ordered PtS0.5Se1.5 [Pm], atomically thin sheet, 2L
functional: LDA
remark: doubtful
electron affinity: 5.17 eV

tin lead sulfide Sn3PbS4 [Pm-3m]
functional: MS2
remark: doubtful: it includes the strain energy of another functional's geometry
formation energy: -0.42 eV per atom

wurtzite gallium arsenide [P63mc], carbon replacing arsenic (C_As), 5.56% C doping
functional: PBE
lattice constant a: 4.019 Å
lattice constant c: 6.620 Å
mean distance from the doped site to its 4 nearest neighbours: 2.077 Å
change in volume per atom: -3.463 %

chromium telluride Cr5Te8 [C2/m], iron replacing chromium (Fe_Cr) (7-fold site), 1 of 10 replaced
functional: LDA
density of states within about 0.4 eV of the Fermi level: 0.570 states/eV per atom
spin polarisation near the Fermi level: 8.30 %
net spin moment of the cell: 13.37 μB
largest spin moment on one atom: 2.564 μB

ordered Cd0.5Zn0.5O [R3m], (11-20) surface plane, 6.6 Å slab
functional: PBEsol
electron affinity: 4.83 eV

ordered GaP0.75As0.25 [Pmm2], tin replacing gallium (Sn_Ga) (next to 4 P), 12.5% Sn doping
functional: LDA
calculated widest gap near the Fermi level: 0.890 eV
calculated gap between filled and empty levels: 0.000 eV
expt.: GaP0.75As0.25 (alloy, F-43m): band gap = 2.12 eV (300 K, indirect, single-crystal epitaxial film, optical measurement)

aluminum scandium nitride AlSc2N3 [I4/mmm], (001) surface plane, 19.6 Å slab
functional: r²SCAN
mean distance to the nearest neighbour: 2.070 Å
distance between the film's outermost nuclei: 17.16 Å
shortest distance between two atoms: 2.019 Å

Co3Se4 [C2/m], (001) surface, 10.6 Å film
functional: PBEsol
density of states within about 0.2 eV of the Fermi level: 0.911 states/eV per atom
largest spin moment on one atom: 0.000 μB

Hf4Zr2Se11S, atomically thin sheet
functional: PET-MAD-S 1.6 (machine-learned potential)
energy of mixing from Hf2ZrS6 and Hf2ZrSe6 as such sheets: -0.063 meV/atom

Ga2AlAs3 [P3m1]
functional: PBE
calculated band gap: 0.52 eV

ordered Sc0.75In0.25N [P4/mmm], oxygen replacing nitrogen (O_N) (next to 1 In and 5 Sc), 1 of 16 replaced
functional: SevenNet-l3i5 (machine-learned potential)
substitution energy: -2.87 eV

ordered In0.5Ga0.5S [R3m], atomically thin sheet, 4L
functional: PBE+D3(BJ)
mean electron effective mass: 0.21 electron masses

phosgenite-type Pb2CO3Br2, tellurium replacing bromine (Te_Br) (13-fold site), 1 of 8 replaced
functional: SCAN
remark: doubtful: it includes the strain energy of another functional's geometry
substitution energy: 2.84 eV

AgCuF4 [P21/c]
functional: LDA
calculated band gap: 0.00 eV

orthorhombic germanium monosulfide [Pnma], atomically thin sheet, 2L
functional: HSE06@PBE
electron affinity: 3.21 eV
expt.: GeS (Pnma): electron affinity = 4.11 eV (photoemission ionisation energy minus band gap)

titanium niobium nitride TiNb2N3 [Cmcm], (010) surface plane, 22.9 Å slab
functional: r²SCAN
work function: 3.71 eV